First-principles data

| Compound | Symmetry | System | Method | Remark | Result | measured |
|---|---|---|---|---|---|---|
| MgAg₂SiO₄(100) | I4̄ | - | r2SCAN meta-GGA | - | ionization energy 6.16 eV | - |
| rock-salt columbium carbide | Fm3̄m | - | r²SCAN+rVV10 | - | mean atomic volume 11.2 A^3/atom | volume = 11.16 Å³/atom (diffraction) |
| Ti₂GeN | P6₃/mmc | - | r2SCAN meta-GGA | - | bulk elastic modulus 180 GPa | - |
| Pd₇Co(114) | I4/mmm | - | r2SCAN meta-GGA | - | non-dissociative H₂O adsorption energy with the r2SCAN functional -0.56 eV | - |
| Sc₃Se₃S(100) | I4₁32 | - | r2SCAN meta-GGA | on (100), next to Sc | H₂ dissociation barrier relative to the adsorbed molecule at the r2SCAN level 1.37 eV; r2SCAN H₂(g) dissociative chemisorption barrier 1.187 eV; EFS(H₂ dissociation, adjacent fragments, r²SCAN) 0.85 eV; TS energy for H₂ bond scission calculated with the r2SCAN meta-GGA 1.19 eV | - |
| tetragonal iron hemiboride(332) | I4/mcm | - | RPBE | - | work function φ 4.57 eV | Fe2B (I4/mcm): work function = 3.3 eV |
| Ba₅Ge₂N₆ | C2/c | Zn(Ge) | r²SCAN, against HSE06's band edges | - | EC − ED 0.93 eV; defect acceptor level above the valence band edge 1.33 eV; deepest defect energy level (above the VBM or below the CBM, whichever is closer) 0.98 eV | - |
| Ag₄Ca₃Sr | Pmm2 | - | r2SCAN meta-GGA | - | bulk elastic modulus 36 GPa | - |
| Ta₁₆CaSr₇O₄₈ | Cm | - | r²SCANh | - | magnetic moment 0.00 μB/atom | - |
| Pd₃Ge₂(130) | Cmcm | - | RPBE | - | RPBE adsorption energy of H 0.02 eV | - |
| tricalcium divanadate | C2/m | - | r2SCAN meta-GGA | - | flatness of the equilibrium crystal habit 1.133; percentage of total facet area from the dominant form in the equilibrium morphology 22 %; weighted surface energy of the Wulff shape 0.72 J/m^2; nanoparticle formation energy (size 5 nm) -3.003 eV per atom; sphericity of the equilibrium crystal shape 0.94 | - |
| Al₄CdAs₄S | R3m | - | r2SCAN meta-GGA | - | magnetic moment 0.00 μB/atom | - |
| Heusler Ni2ZrGa | Fm-3m | - | DFT-LDA | - | volumetric mass density 8.67 g/cm^3; energy relative to competing phases 61 meV/atom; density of states at the Fermi level 0.82 per eV per atom | - |
| BaKAsO₄ | Pnma | - | r²SCAN+rVV10 | - | mean atomic volume 16.5 A^3/atom | - |
| HgMgTe₂ | R3m | - | r²SCAN+rVV10 | - | volumetric mass density 5.86 g/cm^3; energy relative to competing phases 11 meV/atom; cohesive energy Ec 2.48 eV per atom | - |
| Bi4MgTe7 | P-3m1 | - | r²SCAN+rVV10 | - | mean atomic volume 33.7 A^3/atom | - |
| Ti3NbC4 | R-3m | (01-18) surface | r2SCAN meta-GGA | - | surface energy 1.63 J/m^2 | - |
| Ca₅Ge₃O₁₁ | P1̄ | - | r2SCAN meta-GGA | - | bulk elastic modulus 81 GPa | - |
| MgPbO₃ | R3c | - | HSE06 hybrid DFT | - | computed bandgap 2.07 eV | - |
| Nb5GaSb2 | I4/mcm | (111) surface | r2SCAN meta-GGA | - | work function φ 4.07 eV | - |
| CuAg₂AsSe₄ | I4̄ | - | r2SCAN meta-GGA | - | volumetric mass density 5.72 g/cm^3; energy relative to competing phases 20 meV/atom; cohesive energy Ec 2.96 eV per atom | - |
| Ga₃PdSr | Cmcm | face: (0 1 0) | r²SCAN+rVV10, with faces that a learned potential relaxed and DFT didn't | - | E_f (5 nm NP, from slabs relaxed by MLIP, not DFT) -0.491 eV per atom | - |
| K2PbTe2 | P21/c | - | r²SCAN+rVV10 | - | bulk elastic modulus 18 GPa | - |
| Ba₂Sb₂O₅ | P2₁/m | - | HSE06 hybrid DFT | - | computed smallest direct band-gap energy Eg,dir 3.40 eV; computed band-gap energy (incl. SOC) 3.40 eV; volumetric mass density 5.21 g/cm^3; energy relative to competing phases -44 meV/atom | - |